Simulation summary

* ordered In₀.₂₅Ga₀.₅Al₀.₂₅P (space group Cm): PET-MAD-S 1.6 (machine-learned potential) E_f -0.51 eV per atom
* ordered Sn₀.₅Si₀.₅O₂ (space group C2/c): DFT (PBE) (remark: doubtful: it includes the strain energy of another functional's geometry) E_f -1.93 eV per atom
* BaPbTi₂O₆ (space group P4mm): DFT (PBE) lowest optical phonon frequency at Γ (imaginary shown as negative) 83.99 1/cm, ε∞ (isotropic average) 5.627, orientationally averaged refractive index in the long-wavelength limit 2.372, birefringence Δn (ne − no) -0.145
* beta-Ti₃Au, biaxial ε∥ = +1.6%, (001) plane: PET-MAD-S 1.6 (machine-learned potential) cell volume per atom 17.0 Å3/atom; vs experimental value: unstrained Ti3Au (Pm-3n): volume 16.54 Å³/atom (diffraction)
* cinnabar-type CdTe (space group P3121): r2SCAN meta-GGA shear sound speed (polycrystalline) 1.694 km s⁻¹, θD^el 179.0 K; vs experimental value: CdTe (F-43m): Debye temperature 162 K; CdTe (zincblende, F-43m): transverse speed of sound 1.7 km/s (300 K)
* CoNbF₇ (space group P2₁/m): PBE+U cell volume per atom 15.0 Å3/atom
* HfZr₂N₃ (space group C2/m): DFT (PBE) cell volume per atom 12.0 Å3/atom
* CoRu (space group Pm3̄m), fixed CoFe cell: DFT (PBEsol) near-Fermi-level density of states (DOS, window half-width ≈ 0.2 eV) 1.573 states/eV per atom, avg. Fermi velocity vF 3.273 10⁵ m/s, spin polarization around the Fermi energy -53.44 %, largest on-site spin moment 1.125 μ_B
* KAuF4 (space group I4/mcm): MS2 (remark: doubtful: it includes the strain energy of another functional's geometry) E_f -1.77 eV per atom
* ordered In₀.₇₅Al₀.₂₅N (space group P3m1): GFN1-xTB (tight binding) cell volume per atom 16.1 Å3/atom
* ScVNi2 (space group P4/mmm): DFT (PBEsol) calculated density 6.528 g/cc, mean NN distance 2.531 Å, cell parameter a 2.942 Å, cell length c 6.268 Å, average distance from the Ni site to its 13 nearest neighbors 2.712 Å
* KTiSSe (space group Pmm2): PET-OMat-S (machine-learned potential) lowest optical phonon frequency at Γ (imaginary shown as negative) 55.74 1/cm
* rocksalt boron nitride: HSEsol calculated min. direct gap 7.242 eV; vs experimental value: BN (hexagonal layered, P63/mmc): smallest direct gap 6.36 eV (film, 300 K, photocurrent excitation spectroscopy)
* bismuth(III) telluride (space group R3̄m), biaxial ε∥ = -0.75%, (0001) plane: MS2 reciprocal of the direction-averaged inverse hole effective mass 0.056 m_0; vs experimental value: unstrained Bi2Te3 (R-3m): hole mass 0.2 m_e (300 K)
* SrCaTi2O6 (space group I-42m): AM05 calculated min. direct gap 2.145 eV
* In₂BAs₃ (space group P3m1), -0.5% [0001] uniaxial strain: DFT (PBE) near-Fermi-level density of states (DOS, window half-width ≈ 0.2 eV) 0.066 states/eV per atom
* γ-titanium monoaluminide (space group P4/mmm): DFT-LDA B0 128 GPa; vs experimental value: TiAl (γ, P4/mmm): bulk modulus 110 GPa (298 K)
* aluminium nitride (space group Fm3̄m), shear strain of +1.2% between the [001] and [110] directions: HSE06@PBE calculated E_gap 5.89 eV; vs experimental value: unstrained AlN (hexagonal): band gap 6.2 eV (300 K, direct)
* M'-yttrium orthotantalate: DFT (PBEsol) calculated E_gap 4.00 eV; vs experimental value: optical gap 5.1 eV (at an unstated temperature, from absorption and luminescence, on a powder)
* In₂GaAl₃P₆ (space group P3m1): DFT (PBE) cell volume per atom 22.6 Å3/atom
* NiPO₃, free-standing 2D crystal, fixed TiPO₃ cell: r2SCAN meta-GGA ionisation energy 7.67 eV
* KZnInH₆ (space group P6̄m2): DFT (PBEsol) calculated min. direct gap 1.643 eV
* Ga₃Sn (space group Cm): DFT (PBEsol) E_f 0.04 eV per atom
* FeBiBr (space group Pmn21), on the lattice of FeBiI: DFT (PBEsol) mean NN distance 2.599 Å, average distance from the Br site to its 3 nearest neighbors 2.579 Å
* KNb4O5F (space group P4/mmm), +3.6% shear strain between [100] and [001]: r2SCAN+rVV10 calculated E_gap 0.00 eV
* Fe₆CoNi (space group P4/mmm): DFT (PBEsol) (remark: doubtful) near-Fermi-level density of states (DOS, window half-width ≈ 0.2 eV) 0.849 states/eV per atom
* cadmoselite (cadmium(II) selenide), +1% [0001] uniaxial strain: rev-vdW-DF2 energy difference ΔE with respect to the unstrained lattice 0.502 meV per atom, uniaxial stress (tension positive) 0.545 GPa
* ordered TaS₀.₅Se₁.₅ (space group R3m), +3% biaxial strain parallel to (0001), zero out-of-plane strain: PBE+D3(BJ) energy difference ΔE with respect to the unstrained lattice 23.14 meV per atom, average in-plane stress (tensile positive) 5.746 GPa
* CaTaFe₄ (space group F4̄3m), biaxial ε∥ = +3%, (001) plane: DFT (PBEsol) (remark: doubtful) energy difference ΔE with respect to the unstrained lattice 13.11 meV per atom
* ordered GaP₀.₇₅As₀.₂₅ (space group Cm), under uniaxial strain of +3% in the [010] direction, other dimensions fixed: PET-OMAD-S (machine-learned potential) energy difference ΔE with respect to the unstrained lattice 7.840 meV per atom, uniaxial stress (tension positive) 3.913 GPa
* VRu₂NbO₈ (space group Pm): PET-OMat-S (machine-learned potential) cell volume per atom 11.1 Å3/atom
* ordered Sn₀.₅Ge₀.₅S (space group Cm): PET-OMat-S (machine-learned potential) cell volume per atom 23.4 Å3/atom